How well do first-principles methods describe KNa2BO3 (Pmmn)?

Volume: calculated: r2SCAN meta-GGA 13.24 Å³/atom; DFT (PBE) 13.9 Å³/atom | measured: 13.45 Å³/atom (diffraction)